Simulation summary

formula, symmetry, system, observed, theory, result
Hf2GeSiO8, "I-4, #82", -, -, MACE-MPA-0 (machine-learned potential), bulk elastic modulus 223 GPa
Na3AsS4, P-421c, -2.4% biaxial strain in the (100) plane, "unstrained Na3AsS4 (P-421c): a = 7.041, c = 7.142 Å (298 K, powder XRD)", DFT (PBE), c 7.036 angstrom; calculated density 2.572 g/cm^3; average distance from each atom to its closest neighbor 2.454 angstrom; shortest As–X distance (X in the first shell) 2.201 angstrom; longest As bond length in the first coordination shell 2.202 angstrom; strain perpendicular to the (100) plane 1.578 %